First-principles data

Within r2SCAN, V12Ga3Ge [Pmmm, no. 47] is found to have a volume per atom of 13.4 Å3/atom. Ag2BeSiSe4 [I-4] was studied in HSE06, where its lowest antisite pair formation energy equals 1.11 eV. Sn3WO6 [C2/c, no. 15] was studied in HSE06, where its formation energy per atom equals -1.45 eV/atom. BaHf(BO3)2 [R-3, no. 148] was studied in G0W0@r2SCAN (with r2SCAN's spin-orbit coupling added), where its theoretical lowest direct energy gap at the G0W0 level including spin–orbit interaction equals 7.74 eV and its theoretical offset of the smallest direct gap above the band gap in G0W0 with SOC equals 0.00 eV. Within r2SCAN, MgNi6Si4 [P-6m2] is found to have a D_calc of 6.13 g/cm^3, an energy above the lowest-energy combination of other phases of 24 meV atom⁻¹, an E_coh of 4.88 eV/atom and a total DOS at the Fermi energy of 0.32 per eV per atom. LaMnSb2 [P4/nmm, no. 129] was studied in r2SCAN+rVV10, where its volume per atom equals 26.4 Å3/atom. The (11-20) surface of HgCdSeS [R3m] was studied in r2SCAN (remark: on (11−20), next to Cd and S), where its r2SCAN H2* dissociation barrier equals 1.04 eV, its dissociative adsorption barrier of gas-phase H2 (r2SCAN) equals 0.977 eV, its r2SCAN dissociative adsorption energy of H2 (adjacent fragments) equals 0.65 eV and its r2SCAN saddle-point energy for H2 dissociation equals 0.98 eV. Within r2SCANh, AgBSe2 [I-42d] is found to have a formation energy per atom of -0.16 eV/atom. zircon-type LuVO4 was studied in r2SCAN+rVV10, where its D_calc equals 6.35 g/cm^3, its energy above the lowest-energy combination of other phases equals -196 meV atom⁻¹ and its E_coh equals 6.78 eV/atom. In the lab, LuVO4 (I41/amd) shows a density of 6.23 g/cm³ (zircon type). Within r2SCAN, Ta2AlC MAX phase(10-11) is found to have a surface energy per unit area of 2.52 J/m2. CsLuCdTe3(010) [Cmcm, no. 63] was studied in r2SCAN+rVV10, where its surface energy per unit area equals 0.29 J/m2. Within r2SCAN, NiV15Si8O56 [R3, no. 146] is found to have a modulus of rigidity (G) of 49 GPa and an E of 118 GPa. YScAl(10-12) [P63/mmc, no. 194] was studied in r2SCAN, where its surface energy per unit area equals 1.20 J/m2. Within r2SCAN, Hf2O(010) [Pnnm, no. 58] is found to have a surface energy per unit area of 1.97 J/m2. 1T-VSe2 was studied in r2SCAN+rVV10, where its volume per atom equals 20.6 Å3/atom. Y5N [R-3m, no. 166] was studied in r2SCAN, where its site magnetic moment (max.) equals 0.19 μ_B, its saturation magnetization equals 0.04 T, its Fermi-level spin polarization magnitude equals 28 % and its energy gain of the FM state over the most stable alternative spin configuration equals -39 meV per magnetic atom. RbCuTe3 [P-1] was studied in r2SCAN+rVV10, where its magnetic moment equals 0.00 μB/atom. KGe2N3 [Cmc21, no. 36] was studied in r2SCAN, where its modulus of rigidity (G) equals 88 GPa and its E equals 223 GPa. pyrochlore Cu2Hg2SF6 was studied in r2SCAN, with the LDA for the positron, where its bulk positron lifetime equals 158.8 ps. Within r2SCAN, Zr4PtGa(112) [I422, no. 97] is found to have a work function Φ of 3.71 eV. Within HSE06, SmVO4 [I41/a, no. 88] (remark: 4f levels left out) is found to have a theoretical band gap Eg of 4.50 eV. YScO3 [Ibca] was studied in DD-RSH-CAM with spin-orbit coupling, where its theoretical Eg^dir − Eg (DD-RSH-CAM) equals 0.02 eV. Within HSE06, Zr3TiO8 [I-42m, no. 121] is found to have a theoretical band gap Eg of 5.20 eV. ZrGeO4 [I41/a] was studied in r2SCAN+rVV10, where its elongation of the crystal's equilibrium form equals 1, its equilibrium crystal shape (ECS) flatness equals 1.286, its largest {hkl} Wulff area fraction equals 31 %, its average surface energy γ_avg of the Wulff particle equals 1.67 J/m2, its formation energy at a particle size of 5 nm equals -2.738 eV/atom and its Wadell sphericity of the Wulff polyhedron equals 0.95. Sr-åkermanite (Sr2MgSi2O7) was studied in HSE06, where its theoretical Eg (direct) equals 6.63 eV and its theoretical fundamental gap including spin–orbit effects equals 6.33 eV. When it is measured, the optical gap is 7.29 eV (powder, 10 K, host exciton peak in synchrotron VUV excitation spectrum). Within RPBE, Nd2SiS(010) [Cmcm, no. 63] is found to have a carbon adsorption energy calculated with the RPBE functional of 2.71 eV. SrAg2GeS4 [I222, no. 23] was studied in r2SCAN+rVV10, where its volume per atom equals 22.1 Å3/atom. Within r2SCAN, Ca3Ni2In3 [P-62m, no. 189] is found to have a magnetic moment of 0.00 μB/atom. Cd at an interstitial site (Cd_{i}) in CuInSnSe4 [I-4, no. 82] was studied in r2SCAN, against HSE06's band edges, where its EC − ED equals 0.19 eV and its deepest defect level measured from the nearest band edge equals 0.19 eV. CrAu5 [Cmmm, no. 65] was studied in r2SCAN, where its D_calc equals 16.69 g/cm^3, its energy above the lowest-energy combination of other phases equals 10 meV atom⁻¹, its E_coh equals 3.49 eV/atom and its total DOS at the Fermi energy equals 0.25 per eV per atom. Within r2SCAN, Cu7GaAl4 [C2/m, no. 12] (remark: with most of the surface rearranged) is found to have an average surface energy γ_avg of the Wulff particle of 1.419 J/m2, a largest {hkl} Wulff area fraction of 13 %, an equilibrium crystal shape (ECS) flatness of 1.09, an elongation of the crystal's equilibrium form of 1.02, a Wadell sphericity of the Wulff polyhedron of 0.96 and a formation energy at a particle size of 5 nm of -0.006 eV/atom. Within r2SCAN, Sr4Ir3O10 [P21/c, no. 14] is found to have a D_calc of 7.82 g/cm^3, an energy above the lowest-energy combination of other phases of 22 meV atom⁻¹, an E_coh of 5.32 eV/atom and a total DOS at the Fermi energy of 0.27 per eV per atom.